With HSE06, we obtain for RhRu3Sn8 (space group P422, No. 89) a calculated band gap of 0.00 eV.
Calculations on SrAg2GaGe (space group Imm2) with HSE06 yield a calculated band gap of 0.00 eV.
Calculations on BrIPb (space group P21/m, No. 11) with rSCAN yield a calculated band gap of 2.78 eV.
Calculations on Sc2AsSe (space group P4/mmm) with HSE06 yield a calculated band gap of 0.00 eV.
Calculations on Na2TlBiI3Br3 (space group P1) with PBEsol yield a calculated band gap of 2.24 eV.
With HSE06, we obtain for AuInSn2 (space group I-4m2, No. 119) (lattice parameters set to AuAg2In values) a calculated band gap of 0.00 eV.
Calculations on ordered Sn0.5Si0.5C (space group Cm, No. 8) with HISS (remark: doubtful) yield a calculated band gap of 1.05 eV.
With HSE06, we obtain for NiSn (space group Pm-3m, No. 221) a calculated band gap of 0.00 eV.
Calculations on Al7AsInN5P2 (space group Pm, No. 6) with HSE06 yield a calculated band gap of 0.34 eV.
Calculations on GeHf2O8Si (space group Cmm2, No. 35) (lattice parameters set to Hf2SnSiO8 values) with DD-r2SCANH yield a calculated band gap of 5.04 eV.
With HSE06, we obtain for Ge2Pt (space group Pnnm, No. 58) ([001] axis strained uniaxially by +3.6%) a calculated band gap of 0.00 eV. Measurements on unstrained Ge2Pt (Pnnm) find a band gap of 0 eV (metallic, no gap).
With LDA, we obtain for YScIn2N4 (space group I4/mmm) (at 4 GPa) a calculated band gap of 0.27 eV.
Calculations on O2Ru (space group P42/mnm, No. 136) (sheared by +5.4% between the [110] and [001] axes) with PBEsol yield a calculated band gap of 0.00 eV. When unstrained O2Ru (P42/mnm) is measured, the band gap is 0 eV (a metal, no gap).
With LDA, we obtain for Al2B2GaP5 (space group Cm, No. 8) a calculated band gap of 0.29 eV.
Calculations on AlAs2Ga2P (space group Imm2, No. 44) with HSE06 yield a calculated band gap of 2.01 eV.
Calculations on InLaOSe2 (space group Aem2, No. 39) with TM yield a calculated band gap of 0.97 eV.
With DD-r2SCANH+SOC, we obtain for Sn3Pb5O12 (space group P1) (+1% biaxial strain in the (001) plane, other dimensions held) a calculated band gap of 1.96 eV.
With PBEsol+DMFT, we obtain for AlNbV (space group Imma, No. 74) a calculated band gap of 0.00 eV.
Calculations on Mo3In (space group Cmmm) (on the lattice of Nb3In) with HSEsol+SOC yield a calculated band gap of 0.00 eV.
Calculations on Cr3Si-type Nb3Sb (biaxial ε∥ = -1.2%, (110) plane) with HSE06 yield a calculated band gap of 0.00 eV. In the lab, unstrained Nb3Sb (A15, Pm-3n) shows a band gap of 0 eV (a metal, no gap).
Calculations on CdGa2Se2 (space group R-3m, No. 166) with MS-PBEl (remark: doubtful: it relaxed to a cell whose proportions differ from the given one's by over 8%) yield a calculated band gap of 0.26 eV.
With r2SCAN+SOC, we obtain for B2Ga2InP5 (space group R3m, No. 160) a calculated band gap of 0.33 eV.
With HSE06, we obtain for Ag2BeS4Ti (space group I-42m, No. 121) (uniaxially strained by -3% along [100], zero transverse strain) a calculated band gap of 1.95 eV.
With PBE0, we obtain for Li2O (space group Pnma, No. 62) (biaxial ε∥ = -1.2%, (001) plane) a calculated band gap of 8.39 eV. In the lab, unstrained Li2O (Fm-3m) shows a band gap of 8.0 eV (single crystal).
Calculations on AgGe2Zr (space group P4/nmm, No. 129) with LDA (VWN) yield a calculated band gap of 0.00 eV.
Calculations on AgAlTe2 (space group P3m1, No. 156) with r2SCAN yield a calculated band gap of 0.24 eV. Experimentally, AgAlTe2 (chalcopyrite, I-42d) has a band gap of 2.27 eV (direct).
Calculations on GaGeTe (space group C2/m, No. 12) ([100] axis strained uniaxially by +1.5%) with rVV10 (remark: doubtful: it relaxed to a cell whose proportions differ from the given one's by over 8%) yield a calculated band gap of 0.00 eV.
With DSH, we obtain for WO3 (space group Pbcn) (+1% uniaxial strain along [100], other dimensions held) a calculated band gap of 3.63 eV. In experiments on unstrained WO3 (P21/c), the band gap is 2.75 eV.
Calculations on PdPtSe4 (space group P21/c, No. 14) (+4.5% (001) biaxial strain, out-of-plane dimension fixed) with HSE06 yield a calculated band gap of 0.68 eV.
Calculations on Ba3PtO4 (space group I4/mmm) with rSCAN yield a calculated band gap of 2.06 eV.
Calculations on ordered Cd0.8Hg0.2S (space group R3m, No. 160) with PBEsol yield a calculated band gap of 0.50 eV.
With LDA, we obtain for AlNTi2 MAX phase ([1-100] axis strained uniaxially by +2%) a calculated band gap of 0.00 eV. When unstrained AlNTi2 (MAX phase, P63/mmc) is measured, the band gap is 0 eV (a metal, no gap).